DFT results

LDA (VWN) run on Ti5Ni3 (space group P4/mmm) finished: D(E) averaged from about 0.2 eV below to about 0.2 eV above EF = 1.118 states/eV per atom
PBEsol run on MnP-type PdGe (space group Pnma), -3.6% (001) biaxial strain finished: D(E) averaged from about 0.2 eV below to about 0.2 eV above EF = 0.303 states/eV per atom, E_strained − E_unstrained = 26.76 meV atom⁻¹, mean in-plane stress σ∥ (positive = tensile) = -7.387 GPa
r2SCAN run on C5 Si3 Ta1 Ti1 (space group P3m1) finished: D(E) averaged from about 0.2 eV below to about 0.2 eV above EF = 0.284 states/eV per atom
MVS run on C1 In1 Ti1 V1 (space group P6_3mc) finished: D(E) averaged from about 0.2 eV below to about 0.2 eV above EF = 0.586 states/eV per atom
r2SCAN run on O5 Ti1 W1 (space group Amm2), ε_biax = -3% in the (010) plane, all other strains zero finished: D(E) averaged from about 0.2 eV below to about 0.2 eV above EF = 0.077 states/eV per atom, mean in-plane stress σ∥ (positive = tensile) = -18.51 GPa
PBEsol run on Y4SnSbS2 (space group P2/m) finished: D(E) averaged from about 0.2 eV below to about 0.2 eV above EF = 0.426 states/eV per atom
WC run on A15 Nb3Ge (space group Pm-3n), -1.5% (111) biaxial strain (remark: doubtful: the cells may differ in a second way, such as a distortion that only some of them made, so their differences needn't come from the stated change) finished: D(E) averaged from about 0.2 eV below to about 0.2 eV above EF = 1.276 states/eV per atom
r2SCAN run on F6 Ni1 Ru1 (space group P312) finished: D(E) averaged from about 0.2 eV below to about 0.2 eV above EF = 0.622 states/eV per atom, spin polarisation in the vicinity of the Fermi level = -100 %, max. atomic spin moment ms = 1.770 μ_B
r2SCAN run on Co1 Ni1 Sb4 V2 (space group P-3m1) finished: D(E) averaged from about 0.2 eV below to about 0.2 eV above EF = 0.731 states/eV per atom
r2SCAN run on MgCu2-type ZrFe2 finished: D(E) averaged from about 0.2 eV below to about 0.2 eV above EF = 0.580 states/eV per atom, spin polarisation in the vicinity of the Fermi level = 5.01 %, max. atomic spin moment ms = 2.440 μ_B; vs experiment: ordered moment 2.11 μB (single crystal, for Fe, 4.2 K, polarized and unpolarized neutron diffraction)
HSE03+SOC run on 9R Cu finished: D(E) averaged from about 0.2 eV below to about 0.2 eV above EF = 0.246 states/eV per atom, avg. Fermi velocity vF = 12.83 10⁵ m/s
HSE06 run on Cu1 Ni1 Si2 Zr1 (space group I-4m2) finished: D(E) averaged from about 0.2 eV below to about 0.2 eV above EF = 0.197 states/eV per atom, VRH shear modulus G = 95.06 GPa, Young's modulus (Voigt–Reuss–Hill average) = 240.3 GPa, second-order elastic constant C11 = 266.2 GPa, second-order elastic constant C12 = 108.6 GPa, second-order elastic constant C13 = 123.4 GPa
PBEsol run on Cu1 Ni1 Pt2 Rh1 (space group P3m1), at p = 3 GPa finished: D(E) averaged from about 0.2 eV below to about 0.2 eV above EF = 1.521 states/eV per atom, spin polarisation in the vicinity of the Fermi level = 8.86 %, max. atomic spin moment ms = 0.548 μ_B
PBEsol run on Mo4 Ni1 Ru1 (space group P3m1), at p = 7.5 GPa finished: D(E) averaged from about 0.2 eV below to about 0.2 eV above EF = 0.936 states/eV per atom
LDA run on S1 Se1 Ta1, two-dimensional (2D) nanosheet finished: D(E) averaged from about 0.2 eV below to about 0.2 eV above EF = 0.812 states/eV per atom
PBEsol run on In2CuTiS4 (space group Amm2) finished: D(E) averaged from about 0.2 eV below to about 0.2 eV above EF = 0.557 states/eV per atom
r2SCAN run on Nb4VRh5 (space group P4/mmm), -0.75% biaxial strain in the (001) plane finished: D(E) averaged from about 0.2 eV below to about 0.2 eV above EF = 0.858 states/eV per atom, mean in-plane stress σ∥ (positive = tensile) = -2.855 GPa
WC run on Mg5 Pd4 Pt1 (space group P4/mmm) (remark: doubtful) finished: D(E) averaged from about 0.2 eV below to about 0.2 eV above EF = 0.273 states/eV per atom
HISS run on Ta5Mn4Ni (space group P4/mmm) finished: D(E) averaged from about 0.2 eV below to about 0.2 eV above EF = 0.341 states/eV per atom
r2SCAN run on Rh3 W1 (space group P6_3/mmc) finished: D(E) averaged from about 0.2 eV below to about 0.2 eV above EF = 0.727 states/eV per atom, VRH shear modulus G = 149.3 GPa, Young's modulus (Voigt–Reuss–Hill average) = 386.3 GPa, second-order elastic constant C11 = 514.6 GPa, second-order elastic constant C12 = 189.9 GPa, second-order elastic constant C13 = 211.7 GPa
HSE06 run on Te3 W1 (space group Cmcm), applied [001]–[100] shear of +3.6% finished: D(E) averaged from about 0.2 eV below to about 0.2 eV above EF = 0.249 states/eV per atom
r2SCAN run on rock-salt ZrN, applied [001]–[110] shear of +1.5% finished: D(E) averaged from about 0.2 eV below to about 0.2 eV above EF = 0.323 states/eV per atom, avg. Fermi velocity vF = 10.42 10⁵ m/s, E_strained − E_unstrained = 0.928 meV atom⁻¹, σ_shear = 1.725 GPa
HSE06 run on Ni3Rh3Al2 (space group Pmmm) finished: D(E) averaged from about 0.2 eV below to about 0.2 eV above EF = 0.122 states/eV per atom, spin polarisation in the vicinity of the Fermi level = 12.38 %, max. atomic spin moment ms = 1.266 μ_B
mBEEF run on Ag1 In1 Sn1 (space group C2/m), -2% [001] uniaxial strain finished: D(E) averaged from about 0.2 eV below to about 0.2 eV above EF = 0.445 states/eV per atom